| Compound | Space group | System | Method | Remark | Volume [Å³/atom] | observed |
|---|---|---|---|---|---|---|
| L12 Ni3Fe | Pm-3m | - | EAM (force field) | - | 11.1 | volume = 11.14 Å³/atom (diffraction) |
| L12 PtNi₃ | - | - | DFT (PBEsol) | - | 11.7 | - |
| Pt₂HgSn₄ | R-3m, no. 166 | - | PET-OMAD-S (machine-learned potential) | - | 22.8 | - |
| HfCrIr₆ | P4/mmm, no. 123 | - | DFT-LDA | - | 14.0 | - |
| In2Ga5PAs6 | R3m | - | r2SCAN meta-GGA | - | 24.0 | - |
| Ba₃CaTa₄Ir₄ | I4mm, no. 107 | - | PET-MAD-S 1.6 (machine-learned potential) | - | 27.4 | - |
| Sr₄Zr₃O₁₀ | I4/mmm, no. 139 | +2% [100] uniaxial strain | rigid-ion Morse (force field) | - | 15.2 | - |
| Ir₅Ni₃ | I-4m2, no. 119 | - | r2SCAN meta-GGA | - | 13.0 | - |
| WCo₃Al₂ | P4/mmm, no. 123 | - | DFT-LDA | - | 11.4 | - |
| FeCu₂Al₄ | R-3m, no. 166 | R-3m ordering, 100% unlike pairs | PET-OMat-S (machine-learned potential) | - | 13.9 | - |
| Sr2ScCuO6 | Fm-3m | - | DFT (PBEsol) | - | 11.9 | - |
| Rb₂SiH₆ | Fm-3m, no. 225 | (111) plane strained biaxially by -1% | r2SCAN meta-GGA | - | 14.6 | - |
| Fe₃CoPdIr | P3m1, no. 156 | - | r2SCAN meta-GGA | - | 13.0 | - |
| In4AlSb5 | Cm | - | PET-OMat-S (machine-learned potential) | - | 35.2 | - |
| Cd₃MgS₂Te₂ | Pmm2, no. 25 | - | BLYP+D3 | - | 29.2 | - |
| AuAg₄ | Immm, no. 71 | - | HSE06 hybrid DFT | - | 17.6 | - |
| TiMoPbC | P6₃mc, no. 186 | - | r2SCAN meta-GGA | - | 15.6 | - |
| Sr2Mg2ZnAu3Ga4 | Cm | - | SevenNet-l3i5 (machine-learned potential) | - | 22.2 | - |
| HfTiZr2O2 | Pm | Pm order with 46% unlike pairs | MACE-MPA-0 (machine-learned potential) | - | 15.0 | - |
| krypton (Kr) | Fm-3m, no. 225 | - | HSE06+D3 | - | 54.6 | - |
| Al₂InAs₃ | Cmc2₁, no. 36 | -0.75% [001] uniaxial strain | HSE06 hybrid DFT | - | 24.5 | - |
| La₂AuCdSi₂ | P-6m2, no. 187 | - | SevenNet-0 (machine-learned potential) | - | 24.6 | - |
| Co₅PdNi₂ | R3m, no. 160 | at a pressure of 15 GPa | DFT (PBEsol) | - | 10.4 | - |
| zinc gallate (ZnGa₂O₄) | Cmcm, no. 63 | - | r2SCAN meta-GGA | - | 9.5 | - |
| Hf₃GeN₂ | P6₃/mmc, no. 194 | - | DFT (PBEsol) | - | 13.6 | - |
| Ba₂IrPtO₆ | Fm-3m, no. 225 | - | MS0 | - | 13.5 | - |
| silicon diselenide (SiSe₂) | Ibam, no. 72 | at a pressure of 6 GPa | PET-OMat-S+D3(BJ) (machine-learned potential) | doubtful: it relaxed to a cell whose proportions differ from the given one's by over 8% | 21.6 | SiSe2 (Ibam) at ambient pressure: volume = 28.25 Å³/atom (diffraction) |
| Zr₄CoPt₃Ge₄ | Pm, no. 6 | - | DFT (PBEsol) | - | 16.4 | - |
| Ti2Zr2CN3 | R-3m | - | PET-MAD-S 1.6 (machine-learned potential) | - | 11.1 | - |
| SnAu₂SbBi₂ | Cm, no. 8 | at a pressure of 1 GPa | HSE06 hybrid DFT | - | 27.3 | - |
| delafossite PdCoO2 | R-3m | -1% uniaxial strain along [0001] | PBEsol+U | - | 10.1 | - |
| ordered Si₀.₅Ge₀.₃₇₅Sn₀.₁₂₅ | Amm2, no. 38 | at a pressure of 1 GPa | rSCAN | - | 22.6 | - |